Computed values

Q: What does GGA-PBEsol give for the La3Pt2Cu4(001) surface (C2/m) (film 8.0 angstroms in thickness)?
A: The theoretical energy band gap is 0.00 eV.

Task: estimate the evGW0@r2SCAN result for the (100) surface of GeO2 (Pnma) (7.2 Å film).
Answer: theoretical energy band gap 5.84 eV
As measured, bulk GeO2 (rutile, P42/mnm) has a band gap of 4.68 eV.

Task: estimate the r2SCAN+SOC result for the (010) surface of RuRhPtAl3 (Amm2) (8.3 Å film).
Answer: theoretical energy band gap 0.00 eV

Q: What does HSE give for the (010) surface of Cd2ZnS2Te (Cm) (8.3 Å film)?
A: The theoretical energy band gap is 2.64 eV.

Q: What does HSE12s give for VRh3 (Pm-3m)?
A: The theoretical energy band gap is 0.00 eV.

Q: What does SOGGA give for rock-salt ScAs?
A: The theoretical energy band gap is 0.00 eV.
Measurements on it find a band gap of 0 eV (metallic, no gap).

Task: estimate the HSE result for K2NiF4-type Ba2ZrO4.
Answer: theoretical energy band gap 4.63 eV

Task: estimate the HSE result for a (110)-oriented film of LuCd (thickness ≈ 13 Å).
Answer: theoretical energy band gap 0.00 eV

Q: What does HSE give for Ba3As2Bi (P-62m)?
A: The theoretical energy band gap is 0.67 eV.

Q: What does HSE give for Cr2GaC (R3m)?
A: The theoretical energy band gap is 0.00 eV.
In the lab, Cr2GaC (Cr2AlC type, P63/mmc) shows a band gap of 0 eV (a metal, no gap).

Q: What does r²SCAN give for the RbSrCl3(001) surface (Pnma) (film 3.8 angstroms in thickness)?
A: The theoretical energy band gap is 4.91 eV.

Task: estimate the GGA-PBEsol result for SrSnH6 (R-3).
Answer: theoretical energy band gap 0.86 eV

Q: What does mBEEF give for VMo3Ge8 (Immm)?
A: The theoretical energy band gap is 0.00 eV.

Task: estimate the HSE result for a (100)-oriented film of KAuBr3 (~11 Å thick, indexed on the ordered crystal's axes, outermost Br replaced by Cl).
Answer: theoretical energy band gap 0.75 eV

Task: estimate the HSE result for the (100) surface of Ga2Sn2Bi (P4/mbm) (8.6 Å film).
Answer: theoretical energy band gap 0.00 eV

Task: estimate the HSE12 result for the (001) surface of Pb2CdS3 (Cmcm) (8.7 Å film).
Answer: theoretical energy band gap 2.03 eV

Task: estimate the PBEsol+DMFT result for a freestanding sheet of NiI3 (R-3) (2L).
Answer: theoretical energy band gap 0.00 eV

Q: What does HSE03 give for the Cs2WBr6(110) surface (Fm-3m) (film 11.2 angstroms in thickness) (remark: doubtful)?
A: The theoretical energy band gap is 0.35 eV.

Task: estimate the HSE result for the La2CoSi(11-20) surface (R3m) (film 10.1 angstroms in thickness).
Answer: theoretical energy band gap 0.00 eV

Q: What does HSE give for the SnPtO4(010) surface (Cmmm) (film 9.9 angstroms in thickness)?
A: The theoretical energy band gap is 0.33 eV.

Task: estimate the HSE result for Pd4Au5 (I4/mmm).
Answer: theoretical energy band gap 0.00 eV

Q: What does vdW-DF2 give for CrRu2 (Pnma)?
A: The theoretical energy band gap is 0.00 eV.

Task: estimate the vdW-DF-cx result for Y5Bi4Se (I4/m).
Answer: theoretical energy band gap 0.00 eV

Task: estimate the HSE result for the (010) surface of Ag5Cu4 (Fmmm) (4.0 Å film).
Answer: theoretical energy band gap 0.00 eV

Q: What does HSE give for AgHg2InSeS3 (Cm)?
A: The theoretical energy band gap is 0.78 eV.

Task: estimate the r²SCAN result for a (100) film of Sc3SiSe (about 15 Å thick (on the ordered crystal's own axes), with Y for the outermost Sc).
Answer: theoretical energy band gap 0.00 eV

Q: What does HSE12 give for Bi4Sb2Se9 (P-1)?
A: The theoretical energy band gap is 0.91 eV.

Task: estimate the HSE result for Co5Ga4Ge (P4/mmm).
Answer: theoretical energy band gap 0.00 eV

Task: estimate the HSE result for Nb3Ru (Cmcm).
Answer: theoretical energy band gap 0.00 eV

Task: estimate the HSE result for Ba3Hg2P4 (C2/m).
Answer: theoretical energy band gap 0.00 eV

Q: What does sX-LDA give for the (001) surface of Tl2CdGeSe4 (I-42m) (10.0 Å film) (remark: doubtful: the run may have ended in a false, metastable or unconverged electronic or spin state)?
A: The theoretical energy band gap is 0.00 eV.
When bulk Tl2CdGeSe4 (tetragonal, I-42m) is measured, the band gap is 1.71 eV.

Q: What does HSEsol give for the Sr2Pt4Si3(100) surface (I-4m2) (film 4.1 angstroms in thickness)?
A: The theoretical energy band gap is 0.00 eV.